DFT results

DFT-r2SCAN predicts that soda ash (space group P63/mmc) has a V/N of 12.0 Å^3/atom. Measurements on Na2CO3 (C2/m) find a volume of 11.39 Å³/atom (110 K, diffraction).
DFT-r2SCAN gives B7Ca9F2Li5O21 (space group P1) a V/N of 11.6 Å^3/atom. In the lab, it shows a volume of 11.63 Å³/atom (296 K, diffraction).
DFT-r2SCAN gives Ga2InSr6 (space group Immm) a V/N of 38.6 Å^3/atom.
DFT-r2SCAN gives LiInZrS4 (space group Imma) a V/N of 22.1 Å^3/atom.
r²SCAN+rVV10 gives K2Pb2Se2Te (space group C2/m) a V/N of 37.6 Å^3/atom.
DFT-r2SCAN predicts that ScWIr6 (space group P4/mmm) has a V/N of 14.7 Å^3/atom.
DFT-r2SCAN predicts that Ge2Zr3 (space group P4/mbm) has a V/N of 19.5 Å^3/atom.
r²SCAN+rVV10 predicts that C7H5CaNO5 (space group P21/c) has a V/N of 11.0 Å^3/atom.
DFT-r2SCAN gives Hf3Ti4 (space group P63/m) a V/N of 19.5 Å^3/atom.
DFT-r2SCAN predicts that GaPd8Se2 (space group P-1) has a V/N of 15.7 Å^3/atom.
DFT-r2SCAN predicts that Ca6Pd2Sn (space group Immm) has a V/N of 28.9 Å^3/atom.
r²SCAN+rVV10 gives GeHgLi2Se4 (space group I-42m) a V/N of 24.2 Å^3/atom.
DFT-r2SCAN gives LaAu2F8 (space group I422) a V/N of 16.6 Å^3/atom.
r²SCAN+U predicts that MgNiCm2O6 (space group R-3) has a V/N of 11.1 Å^3/atom.
DFT-r2SCAN gives EuLiS3Sm (space group C2/m) a V/N of 22.6 Å^3/atom.
r²SCAN+rVV10 gives Ca2In3PaTe6 (space group C2/m) a V/N of 33.8 Å^3/atom.
DFT-r2SCAN predicts that Ga2Pt4U3 (space group C2/m) has a V/N of 19.4 Å^3/atom.
DFT-r2SCAN predicts that AlFeHfPt (space group F-43m) has a V/N of 15.3 Å^3/atom.
DFT-r2SCAN predicts that Mg3Ni2PdIn3 (space group P-62m) has a V/N of 17.2 Å^3/atom.
DFT-r2SCAN predicts that Ag2Al3 (space group P-1) has a V/N of 16.4 Å^3/atom.
DFT-r2SCAN gives ordered Hf0.5Ti0.5N (space group P4/mmm) a V/N of 10.7 Å^3/atom.
r²SCAN+rVV10 gives Br7Na3Pu (space group Cm) a V/N of 31.8 Å^3/atom.
DFT-r2SCAN predicts that Ag2La8Rh (space group C2/m) has a V/N of 30.9 Å^3/atom.
r²SCAN+U predicts that Cs4UGe8O20 (space group P21/c) has a V/N of 17.3 Å^3/atom. As measured, it has a volume of 17.05 Å³/atom (296 K, diffraction).
DFT-r2SCAN gives Mg6Ir5In (space group Cmmm) a V/N of 15.5 Å^3/atom.
DFT-r2SCAN gives IrNbNi2 (space group Cmcm) a V/N of 13.1 Å^3/atom.
r²SCAN+rVV10 gives PuI4 (space group P-1) a V/N of 41.4 Å^3/atom.
DFT-r2SCAN gives As2CaNi3 (space group C2/m) a V/N of 14.8 Å^3/atom.
DFT-r2SCAN gives C3Cr2Ge3Ta4 (space group C2/c) a V/N of 13.4 Å^3/atom.
DFT-r2SCAN predicts that AgF6HK (space group P1) has a V/N of 14.5 Å^3/atom.
DFT-r2SCAN predicts that O5Pa2Se2Sr2 (space group I4/mmm) has a V/N of 21.3 Å^3/atom.
DFT-r2SCAN gives CrFeW (space group Imma) a V/N of 12.7 Å^3/atom.